First-principles data

At the MACE-MPA-0 (machine-learned potential) level, Zr$_4$NO (space group Cmmm) shows a V/N of 16.4 A^3/atom. At the r2SCAN meta-GGA level, PbSnS$_2$ (space group P4/mmm) shows a V/N of 25.7 A^3/atom. At the r2SCAN+D3(BJ) level, HfZrI$_4$Cl$_2$ (space group C2) shows a V/N of 35.5 A^3/atom. According to r2SCAN meta-GGA, NaDyO$_2$ (space group R$\bar{3}$m) has a V/N of 13.8 A^3/atom. According to PET-OMat-S (machine-learned potential), CuInSe2 (space group R3m) has a V/N of 25.3 A^3/atom. When CuInSe2 (I-42d) is measured, the volume is 24.29 Å³/atom (diffraction). According to Stillinger-Weber (force field), Zn$_6$SSe$_2$Te$_3$ (space group Pm) (+3% equibiaxial strain in (001)) has a V/N of 26.0 A^3/atom. At the r2SCAN+D3(BJ) level, LiH$_2$I (space group P2$_1$/m) (+1.5% equibiaxial strain in (001)) shows a V/N of 19.3 A^3/atom. At the revTPSS level, CsBe$_4$P$_3$ (space group P4/mmm) shows a V/N of 16.9 A^3/atom. According to BEEF-vdW, FrKAgAuTe$_2$ (space group P3m1) has a V/N of 37.3 A^3/atom. According to r2SCAN meta-GGA, CdScSbS (space group R3m) has a V/N of 30.2 A^3/atom. According to DFT (PBEsol), Rb$_2$K$_2$CdBi$_2$ (space group R$\bar{3}$m) (-1% equibiaxial strain in (10$\bar{1}$0)) has a V/N of 47.1 A^3/atom. According to HSE06+D3, γ-InSe (space group R3m) (-1.2% biaxial strain in the (10-10) plane) has a V/N of 29.5 A^3/atom. According to DFT (PBEsol), Ge (space group P6$_3$/mmc) has a V/N of 18.5 A^3/atom. As measured, Ge (Fd-3m) has a volume of 22.64 Å³/atom (298 K, diffraction). At the r2SCAN meta-GGA level, Rb$_2$SiF$_6$ (space group Fm$\bar{3}$m) shows a V/N of 16.5 A^3/atom. According to r2SCAN meta-GGA, InAlPAs (space group I4$_1$md) has a V/N of 19.9 A^3/atom. At the DFT (PBEsol) level, Zr$_4$VC$_4$ (space group I4/m) shows a V/N of 13.2 A^3/atom. According to DFT (PBEsol), LiSeAsTe (space group Cm) has a V/N of 22.6 A^3/atom. At the BEEF-vdW level, CaMg$_6$La (space group P$\bar{6}$m2) shows a V/N of 27.5 A^3/atom. According to PET-OMat-S (machine-learned potential), Rb$_2$HgF$_6$ (space group Fm$\bar{3}$m) (-1.6% [001] uniaxial strain) has a V/N of 19.8 A^3/atom. According to DFT (PBEsol), TaRuCo2 (space group I4/mmm) has a V/N of 12.5 A^3/atom. According to DFT (PBEsol), CsRb3Cu2Sn2 (space group Pm) (-0.5% biaxial strain in the (010) plane) has a V/N of 38.0 A^3/atom. At the r2SCAN meta-GGA level, V$_2$CO (space group P6$_3$/mmc) shows a V/N of 9.1 A^3/atom. According to GFN1-xTB (tight binding), Pb$_4$SSe$_2$Te (space group Cmme) has a V/N of 26.4 A^3/atom. According to DFT (PBEsol), Hf5Fe4Al (space group P4/mmm) has a V/N of 15.5 A^3/atom. At the optPBE-vdW level, FePd$_2$Au (space group R$\bar{3}$m) shows a V/N of 15.5 A^3/atom. According to PET-OMat-S (machine-learned potential), NiAg$_4$Al$_5$ (space group P3m1) has a V/N of 16.1 A^3/atom. At the DFT-LDA level, Rb$_2$SrZn$_2$S$_4$ (space group C2/m) shows a V/N of 24.6 A^3/atom. At the PET-MAD-S 1.6 (machine-learned potential) level, In$_5$P$_3$Sb$_2$ (space group Imm2) shows a V/N of 29.0 A^3/atom. At the DFT (PBEsol) level, Sc$_3$TiPd$_4$ (space group I4/mmm) (-2% equibiaxial strain in (001)) shows a V/N of 16.7 A^3/atom. At the r2SCAN+D3(BJ) level, Ta2WMoSe8 (space group P-6m2) (+1.6% uniaxial strain along [11-20]) shows a V/N of 21.5 A^3/atom. According to r2SCAN meta-GGA, KLiNb$_2$S$_6$ (space group R3) (+2% equibiaxial strain in (10$\bar{1}$0)) has a V/N of 26.8 A^3/atom. According to HSE06+D3(BJ), P$_4$SO$_6$ (space group P2$_1$/c) has a V/N of 15.8 A^3/atom.